Calculated properties

Ruddlesden-Popper strontium orthotitanate (space group I4/mmm, No. 139), under 8 GPa pressure
functional: rigid-ion Morse (force field)
volume: 13 Å³ per atom
experimental value: Sr2TiO4 (I4/mmm) at ambient pressure: volume = 13.58 Å³/atom (diffraction)

wurtzite BP (space group P63mc), +1% biaxial strain in the (0001) plane
functional: DFT (LDA)
remark: without LO-TO splitting
highest zone-center phonon frequency: 806 cm⁻¹
experimental value: unstrained BP (zinc blende, F-43m): highest zone-centre phonon = 794 cm⁻¹ (300 K, Raman scattering)

MgO (space group R-3m)
functional: MACE-MPA-0 (machine-learned potential)
energy relative to the rocksalt structure: 58.83 meV/atom

Fe3O4 (space group Fd-3m)
functional: DFT-PBE
remark: not the ground state
density of states within about 0.4 eV of the Fermi level: 0.833 states/eV per atom
spin polarisation near the Fermi level: -93.05 %
largest spin moment on one atom: 3.305 μB
experimental value: ordered moment = 4 μB (powder, for Fe, 298 K, A (tetrahedral) site, room temperature uncertain)